DFT results

compound  space group  case  theory  remark  result  measured
AlGaInAs₃  No. 8  -  r2SCAN  -  lattice constant a 13.63 Å; lattice constant b 4.104 Å; lattice constant c 5.824 Å; density 4.919 g/cm³; mean distance to the nearest neighbour 2.481 Å; β of the conventional cell 115.3 °  -
CoNiO₂  No. 166  on the lattice of PtCoO2  LDA  doubtful  density of states within about 0.2 eV of the Fermi level 0.708 states/eV per atom  -
tetragonal lead titanate  -  -  LDA  -  computed smallest direct gap 2.806 eV  -
Zn₄Cu  No. 12  +2% uniaxial strain along [100]  MACE-MPA-0 (machine-learned potential)  -  volume 14.1 Å³/atom  -
Pt₂Co₃Re₃  No. 38  -  PBEsol  -  computed band gap 0.00 eV  -
SnAu₂La₂As  No. 187  -3% biaxial strain in the (0001) plane  PBE  -  volume 25.3 Å³/atom  -
AlCoRu  No. 107  -  PBEsol  -  computed band gap 0.00 eV  -
Ni₂Fe₃  No. 123  +1% biaxial strain in the (001) plane  PBEsol  -  lattice constant a 2.466 Å; lattice constant c 17.94 Å; density 8.670 g/cm³; mean distance to the nearest neighbour 2.466 Å; shortest distance from Fe to its first shell of neighbours 2.466 Å; longest distance from Fe to its first shell of neighbours 2.582 Å  -
MoW₂HfN₄  No. 164  +2.4% biaxial strain in the (11-20) plane  PBE  -  density of states within about 0.2 eV of the Fermi level 0.380 states/eV per atom  -
10H-silicon carbide  No. 156  -3.6% uniaxial strain along [0001], other dimensions held  PBEsol  -  mean distance to the nearest neighbour 1.850 Å; shortest distance from C to its first shell of neighbours 1.848 Å; longest distance from C to its first shell of neighbours 1.875 Å  -
AlY₂Si₂  No. 71  -0.75% biaxial strain in the (001) plane  r2SCAN  -  volume 20.1 Å³/atom  unstrained AlY2Si2 (Immm): volume 20.17 Å³/atom (diffraction)
Cd8SSe7  Pm  +4.5% shear strain between [100] and [010]  LDA  -  hole mass (harmonic mean over directions) 0.153 m_e; energy relative to the unstrained cell 2.499 meV/atom; shear stress 0.660 GPa  -